Simulation summary

At the rVV10 level, GeF$_{4}$ (space group I$\bar{4}$3m, No. 217) (at a pressure of 1 GPa) (remark: without LO-TO splitting) shows a top optical phonon of 702 cm-1.
According to HSE06, trigonal BaSi$_{2}$ (space group P$\bar{3}$m1, No. 164) has a volume of 25.4 Å³/atom. In the lab, it shows a volume of 25.20 Å³/atom (diffraction).
At the r²SCAN level, CdAl$_{4}$Sb$_{4}$S (space group R3m, No. 160) shows a lowest optical phonon at the zone centre (negative if imaginary) of 34.36 cm⁻¹.
At the TPSS level, ordered Ta$_{0.5}$Nb$_{0.5}$Zn (space group P4/mmm, No. 123) (remark: doubtful) shows a mean Fermi velocity of 5.691 10⁵ m/s.
According to TM, NaCu$_{2}$Ag$_{3}$Cl$_{6}$ (space group C2, No. 5) (remark: doubtful: it includes the strain energy of another functional's geometry) has an energy of formation of -0.57 eV/atom.
According to r²SCAN, Sb$_{3}$Se$_{2}$ (space group R$\bar{3}$m, No. 166) ((0001)-plane biaxial strain: -1.2%) has a strain normal to the (0001) plane of 1.530 %.
At the PET-OMat-S (machine-learned potential) level, MgZnO2 (space group P-4m2) (-2% biaxial strain in the (001) plane) shows an energy relative to the unstrained cell of 3.736 meV/atom and a mean in-plane stress, positive in tension of -2.482 GPa.
According to HSE06, TiSnO4 (space group I41md) has a volume of 11.2 Å³/atom.
At the PBEsol level, KSnSe$_{2}$S (space group P$\bar{1}$, No. 2) shows a transverse speed of sound in a polycrystal of 1.399 km/s and an elastic Debye temperature of 150.4 K.
At the HSE06 level, B1 CaTe shows a volume of 32.5 Å³/atom. When it is measured, the volume is 31.93 Å³/atom (diffraction).
At the PBEsol level, Al2Li2SeS3 (space group #5) shows an energy of formation of -1.23 eV/atom.
At the PET-MAD-S 1.6 (machine-learned potential) level, Y$_{2}$PtPd (space group Fm$\bar{3}$m, No. 225) shows a lowest optical phonon at the zone centre (negative if imaginary) of 69.41 cm⁻¹.